zincblende cadmium(II) oxide, at 12 GPa by HSE06 hybrid DFT => calculated minimum vertical band gap 1.003 eV [observed: CdO (Fm-3m) at ambient pressure: smallest direct gap 2.3 eV (approximate)]
Ge2 Hf1 O8 Ti1 in I4̄ by TPSSh => calculated minimum vertical band gap 3.752 eV
Ag1 Al2 Li1 Se3 Te1 in P1 by r2SCAN meta-GGA => volume 25.4 A^3/atom
Ag2 Ge1 S3 in Cc, (010)-plane biaxial strain: +0.5% by PET-OMAD-S (machine-learned potential) => volume 21.6 A^3/atom [observed: unstrained Ag2 Ge1 S3 (Cmc21): volume 22.06 Å³/atom (diffraction)]
K2CdSiTe4 in I-42m, +2.4% shear strain between [110] and [001] by DFT (PBEsol) => elastic strain energy 0.461 meV per atom, shear stress 0.194 GPa
C1 F1 O3 Rb1 Sr1 in P6̄m2, in the KSrCO₃F lattice by DFT (PBEsol) (remark: doubtful) => direction-averaged hole mass mh (harmonic mean) 1.800 m0
C1 N2 Nb1 Zr2 in I4mm by r2SCAN meta-GGA => volume 11.9 A^3/atom
Li3 Nb1 Te4 in P4̄3m by r2SCAN meta-GGA => E_form -0.81 eV/atom
CsMgSbBr6 in P312 by DFT-LDA => average ε∞ 3.436, zero-frequency electronic refractive index (directional average) 1.854, signed birefringence (nε − nω) -0.224
TiHfAu in P4/nmm by DFT (PBEsol) => C33 157.1 GPa, C44 84.26 GPa, Drude ħω_p (rms average over x, y and z) 4.030 eV, Drude ħω_p (ab-plane component) 4.531 eV, intraband plasma frequency ωp (E ∥ c) 2.770 eV, bulk resistivity × MFP, directional mean 10.57 10⁻¹⁶ Ω m²
Cd2 Hg2 S1 Se1 Te2 in Amm2 by HSE06 hybrid DFT => electron effective mass 0.06 m0
Ag1 Al1 Te4 Zn2 in I4̄2m by r2SCAN meta-GGA => electron effective mass 0.13 m0
Ag1 In2 P1 S2 in I4̄m2 by evGW0@r2SCAN => calculated bandgap energy 1.05 eV
As1 K1 Na2 in Fm3̄m by SevenNet-l3i5+D3(BJ) (machine-learned potential) => E_form -0.45 eV/atom
Au1 Hf1 Li2 in F4̄3m by HSE06 hybrid DFT => E_form -0.15 eV/atom
Na3UO4 in I4/mmm by DFT (PBEsol) => E_form -2.38 eV/atom [observed: Na3UO4 (phase not stated): formation enthalpy -2025.1 kJ/mol (298 K)]
carbon dioxide in C2, (001) biaxial strain, ε∥ = -3%, ε⊥ = 0 by r2SCAN meta-GGA => mean nearest-neighbour distance 1.368 Å, min. O–1NN distance 1.353 Å, maximum distance from O to its first-shell neighbors 1.407 Å
D022 tantalum trialuminide, +1.5% [100]/[001] shear strain by r2SCAN meta-GGA => density of states within about 0.2 eV of the Fermi energy 0.150 states/eV per atom, average Fermi velocity 3.370 10⁵ m/s, elastic strain energy 1.282 meV per atom, shear stress 1.752 GPa
Ga1 In1 Te3 in P2₁/m by MVS => calculated bandgap energy 0.69 eV
Ag1 Ga2 Ge1 in P4/mmm by PET-OMAD-S (machine-learned potential) => C44 5.49 GPa, Poisson's ratio νH in the Hill approximation 0.468, polycrystalline longitudinal sound velocity 3.154 km s⁻¹, polycrystalline shear wave velocity 0.774 km s⁻¹, Debye temperature from elastic wave velocities 101.3 K
nickel trialuminide in Pmmm by HISS (remark: doubtful) => average Fermi velocity 8.974 10⁵ m/s
Cu3 S3 Se1 V1 in R3m, -0.75% uniaxial strain parallel to [112̄0] by PET-OMat-S (machine-learned potential) => elastic strain energy 0.211 meV per atom, uniaxial stress σ (positive in tension) -0.434 GPa
titanium arsenide in P6̄m2, (0001)-plane biaxial strain: -2% by TPSS => density of states within about 0.2 eV of the Fermi energy 0.672 states/eV per atom, average Fermi velocity 2.742 10⁵ m/s, spin polarization near EF -21.44 %, largest atomic spin magnetic moment 0.539 μ_B, elastic strain energy 8.275 meV per atom, mean in-plane stress σ∥ (positive = tensile) -3.429 GPa
cubic tantalum monocarbide, +1.5% uniaxial strain parallel to [111] by N12 => volume 10.8 A^3/atom [observed: unstrained TaC (Fm-3m): volume 11.04 Å³/atom (diffraction)]
Ga4 N1 Sb3 in Pmm2 by OFR2 => density of states within about 0.2 eV of the Fermi energy 0.099 states/eV per atom
Sc2TiN in Immm by PET-OMAD-S (machine-learned potential) (remark: without LO-TO splitting) => maximum zone-center phonon frequency (no LO-TO splitting) 580 cm-1
CuPt-ordered GaAlAs2 in R3m by GW (G0W0 from HSE06) => calculated bandgap energy 2.13 eV
Cd2Pt3Si in R-3m by HSE06 hybrid DFT => softest optical mode frequency at q = 0 (negative if unstable) -43.24 cm-1
ZnSnPAs in I212121 by DFT (PBEsol) (remark: without LO-TO splitting) => maximum zone-center phonon frequency (no LO-TO splitting) 322 cm-1
Ba2 Bi1 Cd6 Sb1 in Amm2 by vdW-DF2 => density of states within about 0.2 eV of the Fermi energy 0.219 states/eV per atom
disodium hexafluorozirconate in P3̄1m by vdW-DF3-opt2 => isotropic shear modulus μ (Hill approximation) 24.23 GPa, E_VRH 61.89 GPa, C11 68.70 GPa, C12 27.51 GPa, C13 38.73 GPa, C33 72.14 GPa
Mn1 Na1 Sb1 in P4/nmm by HSE06 hybrid DFT => volume 27.2 A^3/atom